First-principles data

At the r2SCAN0 level, In3Al2BP6 (space group P3m1) (at 3 GPa) shows a calculated minimum direct band gap of 1.443 eV.
At the r²SCAN level, Pb3SSe2 (space group P-3m1) (biaxially strained by -0.75% in the (0001) plane) shows a cell volume per atom of 28 Å³/atom.
According to SevenNet-0+D3(BJ) (machine-learned potential), Cs2La2TeSe3 (space group P3m1) (biaxially strained by +3% in the (11-20) plane) has a ΔE vs. the undeformed cell of 9.801 meV per atom and a mean in-plane stress σ∥ (positive = tensile) of 1.405 GPa.
According to PET-MAD-S 1.6 (machine-learned potential), In2Al3AsSb4 (space group R3m) has a ΔEf of -0.3 eV atom⁻¹.
According to SevenNet-l3i5 (machine-learned potential), Sc2S3 (scandium(III) sulfide) (space group Fddd) (biaxially strained by -1.2% in the (001) plane) has a ΔE vs. the undeformed cell of 2.173 meV per atom and a mean in-plane stress σ∥ (positive = tensile) of -1.373 GPa.
According to PBEsol, FeGaO4 (space group P21/c) (remark: not the ground state) has a net magnetic moment μ of 0.5 μB per atom.
At the r²SCAN level, Mg2TeO5 (space group Cmcm) shows a hole conductivity effective mass (directional harmonic mean) of 2.337 mₑ and a median optical transition energy of 10.42 eV.
According to HSE06, Sc4ZrNi5 (space group P4/mmm) (remark: doubtful: it includes the strain energy of another functional's geometry) has a ΔEf of -0.5 eV atom⁻¹.
According to r2SCAN+D3(BJ), Ta6Te3S (space group Amm2) (remark: doubtful) has a density of states N(E) averaged over approximately EF ± 0.2 eV of 0.605 states/eV per atom.
At the r2SCAN+rVV10 level, V6PtAl (space group Pm-3) shows a calculated band gap of 0.0 eV.
At the EV93 level, KNaZn3O4 (space group Cm) shows a calculated band gap of 1.6 eV.
At the SevenNet-l3i5 (machine-learned potential) level, NaAlSiO4 (space group I-4) (I-4 order with 100% unlike pairs) shows a cell volume per atom of 14 Å³/atom. Measurements on NaAlSiO4 (P32) find a volume of 13.44 Å³/atom (300 K, diffraction).
At the PBEsol level, FeNi5 (space group P4/mmm) (biaxially strained by +2% in the (001) plane) shows a cell parameter a of 2.506 Å, a c-axis length of 10.21 Å, a crystallographic density Dx of 9.041 g/cm³, a mean nearest-neighbor separation of 2.452 Å, a shortest Ni–neighbor distance in the first coordination shell of 2.437 Å and a longest Ni bond length in the first coordination shell of 2.506 Å.
According to PET-OMAD-S (machine-learned potential), Au2Ag6Bi (space group Immm) (remark: without LO-TO splitting) has a highest-frequency Γ mode without LO–TO splitting of 164 cm^-1.
According to GFN1-xTB (tight binding), Al5B2P2As5 (space group R3m) (+3% biaxial strain in the (0001) plane, other dimensions held) has a ΔE vs. the undeformed cell of 19.25 meV per atom and a mean in-plane stress σ∥ (positive = tensile) of 5.007 GPa.
According to PBEsol, LaIr2Ga2 (space group P4/nmm) has an elastic tensor component C33 of 210.7 GPa, an elastic tensor component C44 of 37.55 GPa, a ν (Hill average) of 0.373, an isotropic aggregate VP of 4.130 km s⁻¹, a vt (polycrystal) of 1.860 km s⁻¹ and a Debye temperature derived from elastic moduli of 235.9 K.